According to DFT-r2SCAN, Cd6 Mg2 S3 Se5 (Cm) (+2% (001) biaxial strain) has a computed minimum direct band gap of 1.325 eV.
According to DFT-PBEsol, In1 Nb1 O2 Te2 (P21) (+2% [001] uniaxial strain) has a computed minimum direct band gap of 0.494 eV.
At the DFT-PBE level, fluorite RuO2 shows a computed minimum direct band gap of 1.089 eV.
According to DFT-PBE, Ge1 O4 Si1 (C2) (12 GPa) has a computed minimum direct band gap of 4.261 eV.
According to DFT-PBEsol, anti-Ruddlesden-Popper Ca4Sb2O (+0.8% (001) biaxial strain) has a computed minimum direct band gap of 1.111 eV.
According to HSE06@PBE, In1 S3 Sb1 (C2/m) has a computed minimum direct band gap of 1.941 eV.
At the GW (G0W0@PBE) level, S2 Sc2 Se1 (I-4m2) (3 GPa) (remark: doubtful: the step to a band edge, which was taken from another method's bands, may not hold here) shows a computed minimum direct band gap of 1.462 eV.
According to PBE0, Ga1 In1 N2 (P-4m2) has a computed minimum direct band gap of 1.900 eV. In experiments on In0.5Ga0.5N (alloy, wurtzite, P63mc), the band gap is 1.75 eV (film, 295 K, optical absorption).
According to HSE06@PBE, S4 Se2 Sn3 (P3m1) (+3.6% (0001) biaxial strain) has a computed minimum direct band gap of 1.155 eV.
At the HSE06@PBE level, GeHf2O6 (C2) (+2.4% biaxial strain in the (100) plane) shows a computed minimum direct band gap of 6.071 eV.
According to DFT-PBE, O6 Sn2 Ti1 Zr1 (I4mm) has a computed minimum direct band gap of 2.292 eV.
According to DFT-r2SCAN, Al2 As1 In1 P2 (P3m1) has a computed minimum direct band gap of 2.192 eV.
At the DFT-PBE level, berlinite (AlPO4) (P3121) (+0.8% (0001) biaxial strain) shows a computed minimum direct band gap of 5.755 eV.
At the PBE0@PBE level, Mo1 S1 Se1 (P-3m1) shows a computed minimum direct band gap of 2.784 eV.
At the HSEsol level, SbNbO4 (Cmmm) (at 12 GPa) shows a computed minimum direct band gap of 0.472 eV. Measurements on SbNbO4 (Pna21) at ambient pressure find a band gap of 3.12 eV (powder).
At the DFT-HSE06 level, Al1 Ga3 H4 Si4 Sr4 (P3m1) shows a computed minimum direct band gap of 1.547 eV.